Task: estimate the SevenNet-0 (machine-learned potential) result for a neutral O interstitial (O(i)) in Hf3TaNb2C6 (P-3m1, no. 164) (36-atom simulation cell, with respect to the elemental phases).
Answer: formation energy -0.34 eV

Task: estimate the GGA-PBEsol result for the rocksalt SrTe (110) surface (14.0 Å thick film).
Answer: electron affinity 2.72 eV
Measurements on SrTe (Fm-3m) find an electron affinity of 2.4 eV (temperature dependence of conductivity and thermionic emission).

Task: estimate the r²SCAN result for ZrSn3S8 (R-3m, no. 166).
Answer: lattice constant a 7.385 Å and lattice constant c 18.15 Å

Q: What does r²SCAN give for the (010) facet of zuktamrurite (FeP2) (14.1 Å thick film) (remark: doubtful)?
A: The electron affinity is 5.18 eV.